| Crystal | Symmetry | Case | Functional | Result | experiment |
|---|---|---|---|---|---|
| AlGaNAs | No. 156 | neutral Li at an interstitial site, 32-atom cell | PBE+D2 | density of states N(E) averaged over approximately E_F ± 0.4 eV 0.116 states/eV per atom | - |
| ordered Sn0.5Ge0.5O2(100) surface | No. 113 | 4.7 Å film | PBE0@PBE | calculated E_g 4.6 eV | - |
| Ga3Zr | No. 139 | substitutional Ta on the Zr site, 1 in 9 | GGA-PBEsol | density of states N(E) averaged over approximately E_F ± 0.4 eV 0.277 states/eV per atom | - |
| Ni2PdPt3Fe2 | No. 65 | substitutional Au on the Pt site (next to 4 Fe, 4 Ni and 4 Pt), 16.7% Au | AM05 | density of states N(E) averaged over approximately E_F ± 0.4 eV 1.021 states/eV per atom; DOS spin polarization near E_F -55.00 %; net μ_spin per cell 18.44 Bohr magnetons; largest single-site spin moment (m_max) 3.172 Bohr magnetons | - |
| 2H-zinc monosulfide | - | - | GGA-PBE | heat of formation -0.8 eV per atom | ZnS (F-43m): formation enthalpy = -206 kJ/mol (298 K, thermochemical tables) |
| zinc-blende cadmium monoxide(110) surface | - | 3.5 Å film | GGA-PBE | calculated E_g 1.0 eV | bulk CdO (Fm-3m): optical gap = 2.1 eV (mostly optical data, may exceed electronic gap) |
| AgCl | Immm | under +3% of biaxial strain in the (110) plane | GGA-PBE | unit-cell parameter a 3.798 angstrom; length of lattice vector b 4.083 angstrom; lattice parameter c 5.774 angstrom | - |
| ordered Cs0.5Rb0.5H(11-20) surface | No. 166 | 6.4 Å film | GGA-PBEsol | calculated E_g 1.7 eV | - |
| 2H-zinc monoselenide(10-10) surface | - | 3.4 Å film | PBE+U | electron affinity χ 3.3 eV | ZnSe (F-43m): electron affinity = 4.09 eV (approximate value) |
| BaSrHfTiO6 | F-43m | - | GGA-PBE | ε_s 137 | - |
| LuB2C2 | No. 127 | - | LDA | atomic volume 9 Å^3/atom | volume = 9.76 Å³/atom (diffraction) |
| ordered SnSe1.25S0.75 | No. 8 | - | HSE06@PBE | calculated E_g 1.4 eV | - |
| anatase-type zirconium(IV) oxide(110) surface | No. 141 | 5.7 Å film | LDA | surface energy per unit area 1.7 J/m^2 | ZrO2 (amorphous): mean surface energy = 0.7 J/m² (surface enthalpy, derived from experimental data) |
| MoSi3C4 | No. 156 | - | r²SCAN | density of states N(E) averaged over approximately E_F ± 0.2 eV 0.234 states/eV per atom | - |
| Ge11Si | No. 156 | - | GGA-PBEsol | heat of formation 0.0 eV per atom | - |
| ordered NaCl0.5Br0.5(11-20) surface | No. 166 | 4.0 Å film | HSE06@PBE | calculated smallest direct gap 5.331 eV | - |
| ordered Mo3Ga0.5Al0.5 | No. 200 | substitutional Cd on the Ga site, 1 in 4 | GGA-PBEsol | density of states N(E) averaged over approximately E_F ± 0.4 eV 0.444 states/eV per atom | - |
| MgP2SnS6 | No. 5 | 2D slab, 2 layers | HSE06@PBE | calculated E_g 2.4 eV | - |
| Pt3TeSe5 | No. 156 | - | r²SCAN | density of states N(E) averaged over approximately E_F ± 0.4 eV 0.284 states/eV per atom | - |
| elemental tantalum | - | slab model of the (110) surface, about 9 Å thick | GGA-PBE | density of states N(E) averaged over approximately E_F ± 0.2 eV 1.318 states/eV per atom | - |
| ordered InSe0.875S0.125 | No. 6 | - | r2SCAN+D3(BJ) | unit-cell parameter a 6.931 angstrom; length of lattice vector b 4.004 angstrom; lattice parameter c 16.89 angstrom; β (conventional cell) 90.01 ° | - |
| ordered InSe0.5S0.5 | No. 160 | - | SevenNet-l3i5+D3(BJ) (machine-learned potential) | VRH shear modulus G 12.06 GPa; aggregate Young's modulus Y (VRH) 32.08 GPa; elastic stiffness constant C11 68.24 GPa; elastic stiffness constant C12 34.85 GPa; elastic stiffness constant C13 13.49 GPa; elastic stiffness constant C33 41.36 GPa | - |
| ordered Ga0.5Al0.5N(11-20) surface | No. 156 | 4.8 Å film | PBE0@PBE | calculated smallest direct gap 3.466 eV | - |
| ordered Ge1.5Si1.5N4 | No. 174 | substitutional Sb on the Si site, 1 in 6 | GGA-PBE | unit-cell parameter a 8.009 angstrom; lattice parameter c 3.088 angstrom; mean distance between the dopant and its 4 nearest neighbours 2.055 angstrom; change in average atomic volume 4.642 % | - |